{"formula": "GaGd3O", "sg": "Pm-3m, No. 221", "case": "ε_[001] = -3.6%, uniaxial", "xc": "WC", "remark": "not the ground state", "total magnetic moment per atom [μB per atom]": 4.26}
{"formula": "PSiTl", "sg": "R3m, No. 160", "xc": "DFT (r2SCAN)", "cell volume per atom [A^3/atom]": 24.6}
{"formula": "SiSe2", "sg": "Fdd2", "xc": "MACE-MPA-0 (machine-learned potential)", "wavenumber of the lowest-lying optical phonon at the Brillouin zone centre (negative if imaginary) [cm⁻¹]": 23.94}
{"formula": "AgS2Y", "sg": "P3m1, No. 156", "xc": "DFT (PBEsol)", "E_f [eV per atom]": -1.38}
{"formula": "AlNiTa4", "sg": "I422, No. 97", "xc": "DFT (r2SCAN)", "ρ0 × λ (∥ c) [10⁻¹⁶ Ω m²]": 13.41}
{"formula": "La2Mg3Sr", "sg": "P4/mmm, No. 123", "xc": "DFT (r2SCAN)", "cell volume per atom [A^3/atom]": 33.3}
{"formula": "BiSb3P4Te4", "sg": "P1", "xc": "DFT-LDA", "E_f [eV per atom]": 0.15}
{"formula": "TiZr2Al", "sg": "I4/mmm", "xc": "HISS+SOC", "electronic DOS in a window of about ±0.2 eV centered on the Fermi energy [states/eV per atom]": 0.628, "mean Fermi speed [10⁵ m/s]": 3.733}
{"formula": "AgInSr", "sg": "Imm2, No. 44", "xc": "HSE12s", "cell volume per atom [A^3/atom]": 28.3}
{"formula": "AgRu2W", "sg": "Ama2, No. 40", "case": "using the WRu2Ir cell parameters", "xc": "DFT (PBEsol)", "ρ(300 K) [μΩ-cm]": 37.2}
{"formula": "As2LaNi2Zn", "sg": "P-3m1, No. 164", "case": "using the MgLaNi2As2 cell parameters", "xc": "DFT-LDA", "calculated energy band gap [eV]": 0.00}
{"formula": "ordered PbS0.25Se0.5Te0.25", "sg": "P4/mmm, No. 123", "xc": "DFT (PBEsol)", "remark": "without LO-TO splitting", "highest Γ-point phonon frequency [cm⁻¹]": 182}
{"formula": "In2Ir2Sr", "sg": "I4/mmm, No. 139", "xc": "DFT (PBEsol)", "ρ(300 K) [μΩ-cm]": 17.7}
{"formula": "C5N4", "sg": "R3c, No. 161", "xc": "DFT (r2SCAN)", "calculated lowest direct bandgap [eV]": 6.255}
{"formula": "GaTaZr", "sg": "P4/nmm, No. 129", "xc": "DFT-LDA", "E_f [eV per atom]": -0.44}
{"formula": "AgI3Sn", "sg": "P1, No. 1", "xc": "DFT (PBEsol)", "remark": "doubtful", "electron effective mass [m_e]": 0.24}
{"formula": "ordered Mg0.75Zn0.25O", "sg": "P3m1, No. 156", "case": "ε_[0001] = -2%, uniaxial", "xc": "DFT (PBEsol)", "cell volume per atom [A^3/atom]": 11.8}
{"formula": "TeAsCl", "sg": "P63mc", "case": "+1.2% uniaxial strain along [1-100]", "xc": "HSE06+D3", "calculated energy band gap [eV]": 1.76}
{"formula": "Ga3NP2", "sg": "I-4m2, No. 119", "case": "ε_[001] = -2%, uniaxial", "xc": "hybrid DFT (HSE06)", "calculated energy band gap [eV]": 1.24}
{"formula": "Cu3Au-type Pt3Sn", "case": "+2% biaxial strain parallel to (001)", "expt.": "unstrained Pt3Sn (Pm-3m): volume = 16.00 Å³/atom (diffraction)", "xc": "PET-OMat-S (machine-learned potential)", "cell volume per atom [A^3/atom]": 16.9}
{"formula": "BiK3O9Ta2", "sg": "P-3m1, No. 164", "case": "+1.5% biaxial strain parallel to (0001)", "xc": "hybrid DFT (HSE06)", "calculated lowest direct bandgap [eV]": 3.203, "strain energy [meV atom⁻¹]": 6.138, "direction-averaged in-plane stress σip (positive for tension) [GPa]": 4.925}
{"formula": "S2Zr", "sg": "R-3m, No. 166", "case": "at 1.5 GPa", "xc": "HSE06+D3(BJ)", "cell volume per atom [A^3/atom]": 21.2}
{"formula": "Al2B2NP3", "sg": "C2, No. 5", "xc": "DFT-LDA", "remark": "doubtful: it includes the strain energy of another functional's geometry", "E_f [eV per atom]": -0.49}
{"formula": "C54 TiSi2", "sg": "Fddd", "case": "-0.8% biaxial strain in the (100) plane", "xc": "PBEsol+DMFT", "maximum long-time d-shell magnetic moment in the paramagnetic phase [Bohr magnetons]": 0.045, "maximum instantaneous local moment of a d shell [Bohr magnetons]": 1.638, "QP mass enhancement": 1.093}
{"formula": "TiCu2Al", "sg": "Fm-3m", "case": "-3% uniaxial strain along [110]", "expt.": "unstrained TiCu2Al (Fm-3m): volume = 13.66 Å³/atom (diffraction)", "xc": "AM05", "cell volume per atom [A^3/atom]": 13.1}
{"formula": "CS2", "sg": "Cmce, No. 64", "expt.": "highest zone-centre phonon = 1530 cm⁻¹ (ATR infrared)", "xc": "rVV10", "remark": "without LO-TO splitting", "highest Γ-point phonon frequency [cm⁻¹]": 1508}
{"formula": "F6NiSn2", "sg": "P-3, No. 147", "xc": "rVV10", "electron effective mass [m_e]": 2.62}
{"formula": "As2BGaIn2Sb2", "sg": "Pmm2, No. 25", "xc": "PET-OMAD-S (machine-learned potential)", "G_VRH [GPa]": 26.22, "Hill Young's modulus EH [GPa]": 68.27, "polycrystalline Poisson's ratio ν (Hill average)": 0.302, "HV (empirical estimate) [GPa]": 3.960, "longitudinal sound speed in the polycrystalline material [km/s]": 4.003, "transverse acoustic velocity vT in polycrystalline form [km/s]": 2.133}
{"formula": "Au2In2MgNa", "sg": "P-3m1, No. 164", "xc": "OFR2", "electronic DOS in a window of about ±0.2 eV centered on the Fermi energy [states/eV per atom]": 0.283}
{"formula": "HgK2Se", "sg": "Fm-3m, No. 225", "xc": "DFT (r2SCAN)", "E_f [eV per atom]": -0.93}
{"formula": "NaKSe", "sg": "P4/nmm", "xc": "DFT (PBEsol)", "electron effective mass [m_e]": 0.24}
{"formula": "CaSnSr2Te4", "sg": "P2/m, No. 10", "xc": "DFT (r2SCAN)", "cell volume per atom [A^3/atom]": 35.3}